First-principles data

- cubic Rh₃Ir (Pm-3m, cubic), -1.5% uniaxial strain parallel to [001]: r2SCAN volume per atom 14 Å3/atom
- tetragonal CdSe (cadmium(II) selenide) (P4₂/mnm, tetragonal): HSE06 volume per atom 30 Å3/atom; vs measured: CdSe (P63mc): volume 28.05 Å³/atom (diffraction)
- rhombohedral Sc₂SiSe (R-3m, rhombohedral): MACE-MPA-0 (machine-learned potential) volume per atom 20 Å3/atom
- hexagonal NaBrF₂ (P6₃/mmc, hexagonal): BEEF-vdW volume per atom 19 Å3/atom
- orthorhombic BaLaCuS₃ (Cmcm, orthorhombic): r2SCAN volume per atom 25 Å3/atom
- tetragonal Ca₂CdNSb (P4/mmm, tetragonal): PBEsol volume per atom 21 Å3/atom
- Ba4La2AlInO2 (I4/mmm): vdW-DF-C09 volume per atom 29 Å3/atom
- rhombohedral LaPd₂Sb (R-3m, rhombohedral): revTPSS volume per atom 22 Å3/atom